{"compound": "lithium molybdenum selenide LiMo3Se3", "space_group": "P-3", "method": "r2SCANh", "computed band gap [eV]": 0.63}
{"compound": "manganese iron oxide MnFeO3", "space_group": "C2", "method": "PBE+U", "E(lowest non-altermagnetic order) − E(lowest altermagnetic order) [meV per magnetic atom]": 25.5, "avg. altermagnetic splitting ΔE_avg [eV]": 0.067, "largest altermagnetic band splitting [eV]": 0.33}
{"compound": "Ca2BC3N3", "space_group": "R3m", "method": "r²SCAN", "formation energy from the elements [eV atom⁻¹]": -0.29}
{"compound": "MnSO4·H2O", "space_group": "C2", "method": "PBEsol+U+V (U and V by linear response)", "largest atomic magnetic moment from PBEsol+U+V [μB]": 4.18}
{"compound": "AlAcCl6", "space_group": "P21/m", "method": "r2SCAN+rVV10", "mean atomic volume [Å³ per atom]": 32.0}
{"compound": "cobalt chromium tantalum oxide Co2CrTaO6", "space_group": "R3", "method": "r2SCAN+U", "frozen-geometry energy gain of ferromagnetic over antiparallel order [meV per magnetic atom]": -28.8, "Δ(E_AFM − E_FM) per +1% volumetric strain [meV per magnetic atom]": 1.51, "volume change on going from antiparallel to parallel spin order [%]": 0.32, "ratio of local moment magnitudes in the ferromagnetic state to those in the antiferromagnetic state": 1.01}
{"compound": "thallium chloride TlCl3", "space_group": "C2/m", "method": "r²SCAN", "magnetic moment per atom [μ_B/atom]": 0.00}
{"compound": "cerium platinum silicide CePtSi2", "space_group": "Cmcm", "method": "r²SCAN", "formation energy from the elements [eV atom⁻¹]": -1.07}
{"compound": "cerium gold germanide CeAuGe", "space_group": "P63mc", "method": "r²SCAN", "magnetic moment per atom [μ_B/atom]": 0.00}
{"compound": "manganese fluoride Mn2F5", "space_group": "Pc", "method": "r2SCAN+U", "magnetic moment per atom [μ_B/atom]": 0.00}
{"compound": "Ta4Ir7Si6", "space_group": "Im-3m", "method": "GGA-PBE", "formation energy from the elements [eV atom⁻¹]": -0.51}
{"compound": "tantalum platinum phosphide Ta4PtP", "space_group": "P4/mcc", "method": "r²SCAN", "mass density [g/cm³]": 15.96, "formation energy ΔE_cp relative to the most competing phases [meV per atom]": 103, "cohesive energy of the solid [eV atom⁻¹]": 7.39, "D(E_F) [per eV per atom]": 0.81}
{"compound": "AlMgSiN3", "space_group": "Cc", "method": "GGA-PBE", "formation energy from the elements [eV atom⁻¹]": -1.22}
{"compound": "FeC2N4H2", "space_group": "Pnnm", "method": "r²SCAN", "formation energy from the elements [eV atom⁻¹]": 0.03}
{"compound": "Zr2Cs5I2F11", "space_group": "I4/mmm", "method": "HSE06", "computed band gap [eV]": 4.63}
{"compound": "Ce2LuCo6 intermetallic", "space_group": "P-3m1", "system": "ISPIN = 1", "method": "GGA-PBE", "G-modulus [GPa]": 38, "modulus of elasticity [GPa]": 104}
{"compound": "cesium potassium selenide CsKSe", "space_group": "P4/nmm", "method": "GGA-PBE", "magnetic moment per atom [μ_B/atom]": 0.00}
{"compound": "Mn2RhPt intermetallic", "space_group": "I4/mmm", "method": "r²SCAN", "mass density [g/cm³]": 11.93, "formation energy ΔE_cp relative to the most competing phases [meV per atom]": 2, "cohesive energy of the solid [eV atom⁻¹]": 4.99, "D(E_F) [per eV per atom]": 1.01}
{"compound": "iron vanadium oxide Fe9V3O16", "space_group": "P2/m", "method": "r2SCAN+U", "formation energy from the elements [eV atom⁻¹]": -1.86}
{"compound": "AlLiGeN2", "space_group": "P-3m1", "method": "r2SCAN+rVV10", "formation energy from the elements [eV atom⁻¹]": -0.70}
{"compound": "YNiO3", "space_group": "Pnma", "method": "r2SCAN+rVV10", "mass density [g/cm³]": 6.24, "formation energy ΔE_cp relative to the most competing phases [meV per atom]": -68, "cohesive energy of the solid [eV atom⁻¹]": 6.15}
{"compound": "titanium rhenium phosphide TiReP", "space_group": "Ima2", "method": "r²SCAN", "mean atomic volume [Å³ per atom]": 13.9}
{"compound": "HoAuSn intermetallic", "space_group": "F-43m", "method": "r²SCAN", "formation energy from the elements [eV atom⁻¹]": -0.97}
{"compound": "Zr3MnOs2 intermetallic", "space_group": "P4/mmm", "method": "r²SCAN", "computed band gap [eV]": 0.00}
{"compound": "Ba2MgTeO6", "space_group": "Fm-3m", "method": "r2SCANh", "mean atomic volume [Å³ per atom]": 13.4}
{"compound": "Sr2Sb2O2S3", "space_group": "C2/c", "method": "HSE06", "computed band gap [eV]": 2.61, "measured": "Sr2Sb2O2S3 (P21/c): band gap 2.44 eV (powder, diffuse reflectance)"}
{"compound": "CuMnFeTe3", "space_group": "Imm2", "method": "r²SCAN", "mean atomic volume [Å³ per atom]": 27.9}
{"compound": "RbCeS2", "space_group": "R-3m", "method": "r²SCAN", "compression modulus [GPa]": 40}
{"compound": "Tl2TeCl6", "space_group": "Fm-3m", "method": "r2SCAN+rVV10", "mass density [g/cm³]": 4.97, "cohesive energy of the solid [eV atom⁻¹]": 2.71}
{"compound": "yttrium chromium oxide Y2Cr3O12", "space_group": "I-4", "system": "ISPIN = 1", "method": "r2SCAN+U", "mass density [g/cm³]": 2.07}
{"compound": "ScMnO2F", "space_group": "Cc", "method": "BEEF-vdW", "largest atomic magnetic moment [μB]": 3.98, "saturation magnetization [T]": 0.00, "ferromagnetic stabilization energy relative to the lowest competing magnetic order [meV per magnetic atom]": -69}
{"compound": "cesium copper vanadium selenide Cs2CuVSe4", "space_group": "Fddd", "method": "r²SCAN", "mean atomic volume [Å³ per atom]": 32.7}